Task: estimate the r²SCAN result for monoclinic Na2La3O10B3 (#8).
Answer: net magnetic moment μ 0.00 Bohr magnetons per atom

Task: estimate the r²SCAN+rVV10 result for orthorhombic Cu2KTe2 (#58).
Answer: net magnetic moment μ 0.00 Bohr magnetons per atom

Q: What does r²SCAN give for tetragonal CuCsH4 (#123)?
A: The net magnetic moment μ is 0.00 Bohr magnetons per atom.

Task: estimate the PBE result for beta-dysprosium dihydride (remark: 4f moments left out).
Answer: net magnetic moment μ 0.00 Bohr magnetons per atom

Q: What does r²SCAN give for tetragonal RuMg2B2 (#127)?
A: The net magnetic moment μ is 0.00 Bohr magnetons per atom.

Q: What does r²SCAN give for ScRh6GeP3 (P-6)?
A: The net magnetic moment μ is 0.00 Bohr magnetons per atom.

Task: estimate the r²SCAN result for orthorhombic RhNiCa (#74).
Answer: net magnetic moment μ 0.00 Bohr magnetons per atom

Q: What does PBE give for Pb3IF5 (Cm)?
A: The net magnetic moment μ is 0.00 Bohr magnetons per atom.

Measurements on VBO3 (R-3c) find a saturation moment per atom of 0.362 μB (single crystal, static magnetisation).
Q: What does HSE06 give for calcite-type vanadium borate (#167)?
A: The net magnetic moment μ is 0.40 Bohr magnetons per atom.

Q: What does r²SCAN give for triclinic MnZnF5 (#2)?
A: The net magnetic moment μ is 0.57 Bohr magnetons per atom.

Q: What does r²SCAN give for orthorhombic Fe3Sr2O3Se2 (#55)?
A: The net magnetic moment μ is 0.00 Bohr magnetons per atom.

Q: What does r²SCAN give for hexagonal PdLaP (#187)?
A: The net magnetic moment μ is 0.00 Bohr magnetons per atom.